Computed values

palladium platinum boride (PdPtB₂) (I-4m2), at 4.5 GPa by HSE06 hybrid DFT → near-Fermi-level density of states (DOS, window half-width ≈ 0.2 eV) 0.114 states/eV per atom
ZrAgZn2 (P4/mmm) by DFT (PBEsol) → bulk modulus B0 109 GPa
yttrium scandium carbide (YSc₅C₄) (C2/m) by r2SCAN meta-GGA → volumetric mass density 3.438 g/cm^3, mean nearest-neighbour distance 2.265 Å, cell parameter a 18.18 Å, length of lattice vector b 3.420 Å, c-axis length 5.936 Å, conventional unit-cell parameter β 108.7 degrees
ZnTe (F-43m), -1% biaxial strain in the (001) plane by mBEEF → E_strain 0.524 meV per atom, avg. in-plane stress (+ = tension) -0.614 GPa
lanthanum yttrium arsenide (La₃YAs₄) (Cmmm) by r2SCAN+rVV10 → near-Fermi-level density of states (DOS, window half-width ≈ 0.2 eV) 0.047 states/eV per atom
ordered In₀.₇₅Al₀.₂₅P₀.₂₅As₀.₇₅ (R3m), +3% uniaxial strain along [1-100], other dimensions held by DFT-LDA → theoretical energy gap 0.0 eV
ordered Mg₀.₅Cd₀.₅S₀.₅Se₀.₅ (Pmm2), at 0.5 GPa by DFT (PBEsol) → V/N 25 A^3/atom
Mg3Y3AgSi2 (P-62m) by DFT (PBEsol) (remark: without LO-TO splitting) → maximum zone-center phonon frequency (no LO-TO splitting) 298 cm^-1
zircon-type LuPO4 (I41/amd) by r2SCAN meta-GGA → single-crystal elastic constant C44 87.73 GPa, Poisson's ratio from the Hill-averaged bulk and shear moduli 0.293, polycrystalline longitudinal sound velocity 6.440 km s⁻¹, aggregate shear-wave velocity VS 3.482 km s⁻¹, elastic Debye temperature θD 512.8 K; vs observed: C44 = 84.6 GPa (Brillouin scattering), Poisson's ratio = 0.31 (Hill average of elastic constants measured by Brillouin scattering), longitudinal speed of sound = 6.396 km/s (single crystal, Hill average of earlier measured single-crystal elastic constants), transverse speed of sound = 3.35 km/s (as a Hill average, from the elastic constants), Debye temperature = 495.1 K (single crystal, from elastic constants)
ordered In₀.₅Ga₀.₅Y₂Sb₃ (Cm) by DFT (PBEsol) → near-Fermi-level density of states (DOS, window half-width ≈ 0.4 eV) 0.221 states/eV per atom
Cs2SnHgBr6 (R-3), +2.4% biaxial strain in the (0001) plane by r2SCAN meta-GGA → V/N 38 A^3/atom
Ta-Ti-W compound TaTiW (Imma) by r2SCAN meta-GGA → theoretical energy gap 0.0 eV
Na2SrSnBr6 (R3) by HSE06 hybrid DFT → cell parameter a 7.594 Å, c-axis length 20.34 Å, volumetric mass density 3.589 g/cm^3, mean nearest-neighbour distance 2.965 Å
HfIr2Cu (I4/mmm) by DFT-LDA → near-Fermi-level density of states (DOS, window half-width ≈ 0.2 eV) 0.709 states/eV per atom, mean magnitude of the group velocity on the Fermi surface 4.099 10⁵ m/s
N6 P1 Ta1 Zn4 (Cm), on the lattice of Zn4AsPN6 by HSE06 hybrid DFT (remark: without LO-TO splitting) → maximum zone-center phonon frequency (no LO-TO splitting) 972 cm^-1
Mg-Ga compound Mg₃Ga (Pm-3m) by WC → V/N 20 A^3/atom
Al3 Hf2 Ir3 Mg3 Ti1 (Imm2), +0.75% biaxial strain in the (001) plane by r2SCAN meta-GGA → E_strain 0.959 meV per atom, avg. in-plane stress (+ = tension) 1.290 GPa
Ca4As2HBr (R-3m), on the lattice of Sr4As2HBr by HSEsol → theoretical lowest direct bandgap 2.422 eV
La-Ag compound La₅Ag (P4/mmm), +1% biaxial strain in the (110) plane by r2SCAN meta-GGA → near-Fermi-level density of states (DOS, window half-width ≈ 0.2 eV) 1.434 states/eV per atom, E_strain 0.891 meV per atom, avg. in-plane stress (+ = tension) 0.321 GPa
ordered InP₀.₅As₀.₂₅Sb₀.₂₅ (P3m1), -2% biaxial strain in the (0001) plane by r2SCAN meta-GGA → V/N 28 A^3/atom
Pb3SiGe8 (P1) by DFT-LDA → near-Fermi-level density of states (DOS, window half-width ≈ 0.4 eV) 0.124 states/eV per atom
ordered Ba₀.₅Sr₀.₅Zn₀.₅Cd₁.₅AlSi (P1) by PET-OMAD-S (machine-learned potential) → V/N 22 A^3/atom
ordered Sn₀.₂₅Si₀.₂₅Ge₀.₅ (P3m1), +4.5% uniaxial strain along [1-100], other dimensions held by GFN1-xTB (tight binding) (remark: without LO-TO splitting) → maximum zone-center phonon frequency (no LO-TO splitting) 328 cm^-1
Au5Pt (P4/mmm) by EAM (force field) → wavenumber of the lowest-lying optical phonon at the Brillouin zone centre (negative if imaginary) 37.13 cm^-1